crystal, space group, method, remark, E_form [eV per atom], measured
tetragonal MgCoMn2B, #123, PET-OMat-S (machine-learned potential), -, -0.02, -
tetragonal TiNi2In, #123, DFT-PBEsol, -, -0.36, "TiNi2In (Fm-3m): formation enthalpy = -114 kJ/mol (298 K, direct reaction calorimetry)"
monoclinic Nb5Se3S, #8, DFT (LDA), doubtful: it includes the strain energy of another functional's geometry, -0.85, -
TaAu3Ni, C2/c, PET-OMat-S (machine-learned potential), -, -0.06, -